DFT results

Within PBEsol, In2Ga4AlP7 (Imm2, #44) (uniaxial strain ε = -1% along [100]) is found to have a V/N of 21.5 Å³/atom.
chalcopyrite AISe was studied in MS-PBEl, where its V/N equals 28.5 Å³/atom. Experiment gives AgInSe2 (I-42d) a volume of 27.27 Å³/atom (diffraction).